First-principles data

Task: estimate the BEEF-vdW result for LaSbAs2O8 [I-4].
Answer: heat of formation -1.8 eV per atom

Q: What does LDA give for orthorhombic Pb4SnS3TeSe [Imm2, no. 44]?
A: The atomic volume is 27 Å³ per atom.

Q: What does PBEsol give for monoclinic Ag2PbTiS2Se2 [C2, no. 5] (at the lattice parameters of Ag2PbSnS2Se2) (remark: without LO-TO splitting)?
A: The ω_max(Γ) is 368 cm-1.

Q: What does PBEsol give for monoclinic yttrium oxide [C2/m, no. 12] (+2.25% axial strain along [100] at fixed cross-section)?
A: The lowest ω_opt(Γ) (< 0 if imaginary) is 88.70 cm-1.

Q: What does r2SCAN0 give for ilmenite-type MgGeO3 [R-3] (-1% uniaxial strain along [0001])?
A: The theoretical minimum vertical band gap is 7.272 eV.
In experiments on unstrained MgGeO3 (Pbca), the optical gap is 5.68 eV (polycrystal, 295 K, diffuse reflectance).

Q: What does HSE06 give for tetragonal Ir-Ni-Sn compound IrNiSn4 [P4/mmm, no. 123] (remark: without LO-TO splitting)?
A: The ω_max(Γ) is 193 cm-1.

Task: estimate the MS0 result for hexagonal Hf-Li-Zn compound HfLiZn [P-6m2, no. 187].
Answer: density of states within about 0.2 eV of the Fermi energy 0.578 states/eV per atom and average band velocity magnitude at E_F 3.635 10⁵ m/s

Q: What does HSE06 give for TiNbAl [P63/mmc] (+3.6% shear strain between [11-20] and [1-100]) (remark: without LO-TO splitting)?
A: The ω_max(Γ) is 367 cm-1.

Q: What does ωB97X give for orthorhombic ZnSiPSb [I212121, no. 24]?
A: The theoretical minimum vertical band gap is 5.182 eV.

Task: estimate the PBEsol on HSE06 bands + SOC result for cubic Ca-Mg-Sn compound CaMgSn [F-43m, no. 216].
Answer: direction-averaged μ_e at 300 K 208.9 cm² V⁻¹ s⁻¹ and hole mobility μ_h at 300 K (averaged over directions) 25.69 cm² V⁻¹ s⁻¹

Task: estimate the r2SCAN+D3(BJ)-ATM result for AlNbO4 [F-43m].
Answer: lowest ω_opt(Γ) (< 0 if imaginary) 29.32 cm-1, average high-frequency dielectric constant 2.224, directionally averaged long-wavelength refractive index 1.491 and double refraction (n_e − n_o) 0.000

Q: What does PBEsol give for KRuF6 [P312] (remark: doubtful)?
A: The hole effective mass m_h* harmonically averaged over directions is 8.067 m₀.

Task: estimate the HSE06 result for tetragonal HfFeNiSi2 (hafnium iron nickel silicide) [I-4m2, no. 119] (ε_[001] = -2.4%, uniaxial).
Answer: atomic volume 13 Å³ per atom

Task: estimate the r2SCAN result for monoclinic Pb3SnS4 (lead tin sulfide) [C2/m, no. 12] (remark: without LO-TO splitting).
Answer: ω_max(Γ) 234 cm-1

Q: What does PBEsol give for orthorhombic CaZnSi (calcium zinc silicide) [Imma, no. 74] (at the lattice parameters of CaAlSi)?
A: The bulk resistivity at room temperature is 20 micro-ohm cm.

Q: What does WC give for CoAuP [P4/nmm]?
A: The heat of formation is -0.2 eV per atom.

Task: estimate the HSE06 result for tetragonal Al-Hf-Ti compound AlHf2Ti [P4/mmm, no. 123].
Answer: density of states within about 0.2 eV of the Fermi energy 0.766 states/eV per atom and average band velocity magnitude at E_F 4.074 10⁵ m/s

Task: estimate the rev-vdW-DF2 result for Li2CdSnBr6 [R3] (-1.5% biaxial strain in the (10-10) plane).
Answer: strain-induced change in total energy 1.414 meV atom⁻¹ and average in-plane stress (tensile positive) -0.548 GPa

Task: estimate the PBEsol result for cubic TlRbSe (thallium rubidium selenide) [F-43m, no. 216].
Answer: heat of formation -0.6 eV per atom

Q: What does PBEsol give for orthorhombic Mg2Zn2STe3 [Pmm2, no. 25] (+3% axial strain along [100] at fixed cross-section) (remark: doubtful)?
A: The average high-frequency dielectric constant is 6.896 and the directionally averaged long-wavelength refractive index is 2.626.

Q: What does HSE06 give for BaSi2 [P6/mmm] (-3% biaxial strain in the (11-20) plane, other dimensions held)?
A: The density of states within about 0.2 eV of the Fermi energy is 0.472 states/eV per atom, the average band velocity magnitude at E_F is 6.537 10⁵ m/s and the average in-plane stress (tensile positive) is -4.501 GPa.

Q: What does PET-OMat-S (machine-learned potential) give for SrAu5Zn [I-4m2]?
A: The elastic stiffness constant C44 is 17.63 GPa and the VRH Poisson's ratio is 0.406.

Q: What does r2SCAN give for Hf3SnO8 [I-42m] (+2.4% biaxial strain in the (001) plane)?
A: The theoretical VBM–CBM gap is 4.1 eV.

Task: estimate the r2SCAN result for monoclinic VNb5N3 (vanadium niobium nitride) [Cm, no. 8].
Answer: crystal density 7.926 g/cm³, avg. NN distance r_NN 2.099 Å, lattice constant a 5.222 Å, lattice constant b 9.099 Å, c 4.918 Å and cell angle beta (conventional cell) 91.49 degrees